DFT results

Na₂LiRhH₆ (Fm3̄m) was studied in r2SCAN meta-GGA, where its εs equals 10.
Within r2SCAN meta-GGA, SrMg₂Ti₂O₇ (Imm2) (uniaxially strained by -2% along [100]) is found to have an E_strain of 3.374 meV/atom and a tension-positive uniaxial stress of -4.771 GPa.
Within HSE06 hybrid DFT, La₄Rh₄PbSi₃ (I4mm) is found to have a formation energy from the elements of -1.0 eV per atom.
Within r²SCAN+D3(BJ), ordered Ta₀.₅Nb₀.₅SSe (P3m1) (remark: without LO-TO splitting) is found to have a maximum zone-center phonon frequency (no LO-TO splitting) of 380 cm⁻¹.
Within PET-OMat-S (machine-learned potential), Nb₃Co₂Cu (P3̄m1) is found to have a Hill shear modulus of 33.51 GPa, an E_Hill of 94.52 GPa, a stiffness matrix element C11 of 264.0 GPa, a stiffness matrix element C12 of 142.9 GPa, a stiffness matrix element C13 of 125.9 GPa and a stiffness matrix element C33 of 267.0 GPa.
YMn2Ga2C (P4/mmm) (-3% uniaxial strain along [100]) was studied in GGA-PBEsol (remark: without LO-TO splitting), where its maximum zone-center phonon frequency (no LO-TO splitting) equals 706 cm⁻¹.
Within rVV10, LiHgBr₃ (C2/m) (under biaxial strain of +0.5% in the (001) plane) (remark: without LO-TO splitting) is found to have a maximum zone-center phonon frequency (no LO-TO splitting) of 270 cm⁻¹.
Within r²SCAN+rVV10, MgMoO₄ (Cmcm) is found to have a calculated Eg^dir of 4.360 eV. Experimentally, MgMoO4 (C2/m) has a band gap of 4.97 eV (single crystal, optical absorption edge).
Si₂Te₃ (R3̄m) (lattice fixed to that of Ge₂Te₃) was studied in r²SCAN+rVV10, where its calculated energy band gap equals 0.0 eV. When unstrained Si2Te3 (hexagonal, P-31c) is measured, the band gap is 1.89 eV.
Within GGA-PBEsol, Zr₂N₂Te (P6₃/mmc) (under biaxial strain of -2% in the (0001) plane) is found to have a lowest zone-center optical phonon frequency (negative if imaginary) of 69.71 cm⁻¹.
Pb3SnS4 (R-3m) was studied in TPSSh, where its calculated energy band gap equals 0.5 eV.
Within PET-MAD-S 1.6 (machine-learned potential), BaSn₂S₃ (P3̄m1) is found to have a Hill shear modulus of 25.98 GPa, an E_Hill of 66.05 GPa, a stiffness matrix element C11 of 81.21 GPa, a stiffness matrix element C12 of 28.00 GPa, a stiffness matrix element C13 of 36.31 GPa and a stiffness matrix element C33 of 69.31 GPa.
Na₂NiZnO₄ (P2/m) (uniaxially strained by +1.2% along [100]) was studied in HSE06 hybrid DFT, where its lowest zone-center optical phonon frequency (negative if imaginary) equals 114.8 cm⁻¹.
Within HSE06 hybrid DFT, Cs₂SnH₆ (P3̄m1) is found to have a stiffness matrix element C13 of 5.56 GPa, a stiffness matrix element C33 of 15.66 GPa, a stiffness matrix element C44 of 7.08 GPa, a νH of 0.231, a polycrystalline longitudinal elastic wave velocity vl of 2.488 km/s and a transverse wave speed cT in a polycrystalline solid of 1.471 km/s.
Hf₇Ir (I4/mmm) was studied in GGA-PBEsol, where its electronic density of states near the Fermi level (within about 0.2 eV) equals 1.230 states/eV per atom, its Hill shear modulus equals 46.57 GPa, its E_Hill equals 124.6 GPa, its stiffness matrix element C11 equals 196.8 GPa, its stiffness matrix element C12 equals 82.52 GPa and its stiffness matrix element C13 equals 107.8 GPa.
BeZnCd₂SeTe₃ (Amm2) was studied in HSE06 hybrid DFT, where its volume equals 29 Å^3/atom.
AgHg₂AlSe₄ (I4̄2m) was studied in GGA-PBEsol (remark: doubtful: two programs disagree under PBEsol), where its lattice thermal conductivity at 300 K, averaged over x, y and z equals 0.675 W/m·K, its lattice thermal conductivity perpendicular to the c axis at 300 K equals 0.716 W/m·K, its lattice contribution to the c-axis thermal conductivity at 300 K equals 0.594 W/m·K and its Tr(κL)/3 at 300 K with zero isotopic mass variance equals 0.676 W/m·K.
ordered AlP₀.₄As₀.₆ (I4̄m2) was studied in GFN1-xTB (tight binding), where its lowest zone-center optical phonon frequency (negative if imaginary) equals 54.03 cm⁻¹.
Within GGA-PBEsol, ordered Ta₁.₅Nb₁.₅Pt (R32) is found to have a volume of 17 Å^3/atom.
HfTaSi (P4/nmm) was studied in GGA-PBEsol, where its lowest zone-center optical phonon frequency (negative if imaginary) equals 100.3 cm⁻¹.
Ti₄AgAl₃ (Pmmm) was studied in HSE06 hybrid DFT, where its calculated energy band gap equals 0.0 eV.
Within GW (G₀W₀@r²SCAN), ZrSiC2 (P3m1) (-2.4% biaxial strain in the (0001) plane) is found to have a calculated energy band gap of 0.7 eV.
YScIn₂N₄ (P4mm) (under biaxial strain of -1% in the (001) plane) was studied in HISS, where its lowest zone-center optical phonon frequency (negative if imaginary) equals 116.1 cm⁻¹.
Within GGA-PBEsol, AuGaSe₂ (I4̄2d) is found to have a formation energy from the elements of -0.3 eV per atom.
Sn₂PtWS₃Se₅ (Pm) was studied in rev-vdW-DF2 (remark: doubtful: it includes the strain energy of another functional's geometry), where its formation energy from the elements equals -0.3 eV per atom.
Sb₂SO₆ (C2/c) ((010)-plane biaxial strain: -2.25%, cell clamped out of plane) was studied in r2SCAN meta-GGA, where its E_strain equals 3.695 meV/atom and its average of the two in-plane principal stresses (tension taken as positive) equals -1.997 GPa.
CdSnCl₆ (R3̄) was studied in HSE06 hybrid DFT, where its formation energy from the elements equals -1.0 eV per atom.
HfTiMnRh (P4mm) was studied in HSE06 hybrid DFT (remark: without LO-TO splitting), where its maximum zone-center phonon frequency (no LO-TO splitting) equals 337 cm⁻¹.
Within MACE-MPA-0 (machine-learned potential), ordered Mg₀.₅Cd₀.₅SnO₃ (Pm) is found to have a volume of 15 Å^3/atom.
Within PET-MAD-S 1.6 (machine-learned potential), Ba2Ag2SeTeF2 (P4mm) (+3% biaxial strain in the (100) plane) is found to have a volume of 25 Å^3/atom.
6H-CdI₂ (P3m1) was studied in r²SCAN+D3(BJ), where its volume equals 36 Å^3/atom. When CdI2 (R-3m) is measured, the volume is 35.47 Å³/atom (diffraction).
Ba₂AuIn₃ (Cm) was studied in r2SCAN meta-GGA, where its avg. NN distance at the Au site (4 neighbors) equals 3.009 Å.